Formula; Space group; Case; Method; Remark; Result; experiment
trigonal ZrSiC2; P3m1; +1.6% biaxial strain in (0001), no Poisson relaxation; r²SCAN; -; "min. optical phonon freq. at Γ (imag. as negative) 18.43 1/cm; average high-frequency dielectric constant 12.45; mean long-wavelength refractive index 3.529"; -
cubic barium stannate; -; uniaxial [111] strain of +1%; rigid-ion Morse (force field); -; "strain energy per atom 1.047 meV/atom; stress along the uniaxial loading direction (positive for tension) 2.389 GPa"; -
monoclinic Fe3Ni5; Pm; -; GGA-PBEsol; -; "N(E) within ~0.2 eV of E_F 1.002 states/eV per atom; spin polarization near the Fermi level -56.99 %; max. atomic spin moment m_s 2.600 μB"; -
trigonal WMoTe4; P3m1; -; LDA; doubtful: it includes the strain energy of another functional's geometry; relative energy vs. P-3m1 ordering -0.132 meV/atom; -
CdCl2-type nickel chloride; R-3m; -; mBJ; -; calculated E_g 3.72 eV; band gap = 4.7 eV (single crystal, 100 K, photoconductivity)
monoclinic LiPSe2; Cc; -; HSE06@PBE; -; calculated E_g 1.47 eV; -
calcite-type strontium carbonate; R-3c; uniaxial [1-100] strain of -1.5%; r²SCAN; -; calculated E_g 5.31 eV; -
InAlO3; R32; -0.8% biaxial strain in the (11-20) plane; GGA-PBEsol; -; perpendicular strain ε_⊥ along the (11-20) normal 0.657 %; -